Computed values

PW91 predicts that PtCoGeSi [Pm] has a theoretical band gap Eg of 0.00 eV. DFT-PBEsol gives BaMg2PAs [P4mm] an electron effective mass of 0.35 m_0. PBE0@PBE gives In2GaAlO6 [Cm, No. 8] (under biaxial strain of +1% in the (001) plane) a theoretical smallest direct gap of 3.901 eV. rVV10 gives SnGeO2 [P4/nmm] (-0.75% biaxial strain in the (001) plane) (remark: without LO-TO splitting) an ω_max(Γ) of 513 1/cm. DFT-PBEsol gives Ca2In2O5 [C2/c] a min. NN distance for In of 2.022 Å. DFT-PBEsol gives AuIn4 [Ccce, No. 68] ([001], [010] shear strain component = +1.5%) a near-Fermi-level density of states (DOS, window half-width ≈ 0.2 eV) of 0.379 states/eV per atom, an elastic strain energy of 0.120 meV/atom and a σ_shear of 0.098 GPa. GFN1-xTB (tight binding) predicts that Mo4SSe7 [P3m1, No. 156] (under biaxial strain of -2% in the (0001) plane) has a mh* (harmonic average over directions) of 1.609 m_0. DFT-PBE predicts that BaZrNi8Sn2 [Cmmm] has a lattice parameter a of 5.110 Å, a cell length b of 8.957 Å, a c lattice constant of 8.316 Å, a density of 8.162 g cm⁻³, a mean nearest-neighbor separation of 2.548 Å and a minimum first-shell distance around Zr of 2.755 Å. DFT-PBE gives a 2D form of GaS a conduction band minimum below the vacuum level of 3.54 eV. PBE+D3(BJ) gives W3MoSe4Te3S [Pm] (+3.38% shear strain between [100] and [010]) a mh* (harmonic average over directions) of 1.112 m_0, an elastic strain energy of 5.533 meV/atom and a σ_shear of 2.484 GPa. DFT-PBEsol predicts that HgMn5Se2Te4 [P3m1, No. 156] has a density of 5.427 g cm⁻³, a mean nearest-neighbor separation of 2.614 Å, a lattice parameter a of 4.357 Å, a c lattice constant of 21.29 Å and an avg. NN distance at the Mn site (4 neighbors) of 2.659 Å. DFT-PBE predicts that WMo4C5 [Amm2, No. 38] (under biaxial strain of +1.6% in the (001) plane) has a theoretical band gap Eg of 0.00 eV. DFT-HSE06 gives Bi4Se3Te3 [Pm, No. 6] ((001) biaxial strain, ε∥ = +1.5%, ε⊥ = 0) (remark: doubtful: the k-points may have missed a band edge, or a crossing of bands) a theoretical band gap Eg of 1.15 eV. GFN1-xTB (tight binding) gives Co4GeSi3 [R3, No. 146] (under biaxial strain of +2% in the (10-10) plane) an elastic strain energy of 7.770 meV/atom and an avg. in-plane stress (+ = tension) of 5.162 GPa. DFT-r2SCAN gives LiMnF3 [Pccn, No. 56] a net spin moment of 1.00 Bohr magnetons per atom. PET-MAD-S 1.6 (machine-learned potential) gives TaO2F [P4/mmm, No. 123] (-3.6% uniaxial deformation along [001]) (remark: without LO-TO splitting) an ω_max(Γ) of 636 1/cm. DFT-r2SCAN gives Cs2AgBiCl6 double perovskite [Fm-3m] (-2.4% biaxial strain in the (111) plane) a mean atomic volume of 30.9 Å³ per atom. As measured, unstrained Cs2AgBiCl6 (Fm-3m) has a volume of 31.43 Å³/atom (293 K, diffraction). GFN1-xTB (tight binding) gives GaAlPAs [P3m1] (-1% biaxial strain in the (0001) plane) an elastic strain energy of 1.960 meV/atom and an avg. in-plane stress (+ = tension) of -1.448 GPa. DFT-PBE predicts that Li2ZrWO6 [R3] has a mh* (harmonic average over directions) of 2.241 m_0. DFT-r2SCAN predicts that TiMoN2 [P-6m2, No. 187] (at 6 gigapascals) has a theoretical band gap Eg of 0.00 eV. DFT-r2SCAN predicts that Al2Pb [Fm-3m, No. 225] has a mean atomic volume of 26.7 Å³ per atom. DFT-PBE gives MgSn3O4 [Pm, No. 6] (at 2 gigapascals) a mh* (harmonic average over directions) of 1.713 m_0. DFT-PBEsol gives Ni2SiO4 [Fd-3m] (-1.2% biaxial strain in the (111) plane) a mean atomic volume of 9.1 Å³ per atom. Experiment gives unstrained Ni2SiO4 (Fd-3m) a volume of 9.30 Å³/atom (293 K, diffraction). HSE06@PBE gives tetragonal CaC2 a theoretical band gap Eg of 2.61 eV. DFT-HSE06 gives ilmenite-type ZnSnO3 [R-3] a theoretical smallest direct gap of 3.075 eV. Experiment gives it a band gap of 3.7 eV (powder, optical absorption). PET-MAD-S 1.6 (machine-learned potential) predicts that Pd2CuBi [P-6m2, No. 187] has a second-order elastic constant C44 of 34.68 GPa and a Poisson's ratio (Voigt–Reuss–Hill average) of 0.435. HSE06@PBE predicts that a 2D form of MoTe4Br (uniaxial strain εyy = -1%, y in-plane and ⊥ shortest lattice vector) has a VBM depth below vacuum of 5.38 eV. DFT-PBE predicts that MnZnTe2 [R3m, No. 160] (remark: not the ground state) has a maximum site-projected spin moment of 4.133 μ_B. DFT-r2SCAN predicts that PbSiO4 [F-43m, No. 216] has an E_form of -1.62 eV atom⁻¹. SevenNet-l3i5 (machine-learned potential) predicts that RuGeO4 [Cmmm, No. 65] has a B0 of 224 GPa. PBE+D3(BJ) gives BiI [P63/mmc, No. 194] an average electron speed at the Fermi level of 4.668 10⁵ m/s and a relative energy E_rel (reference: C2/m structure) of 754.3 meV/atom. SCAN gives Ru6Ge2Si [P-6, No. 174] an E_form of -0.09 eV atom⁻¹.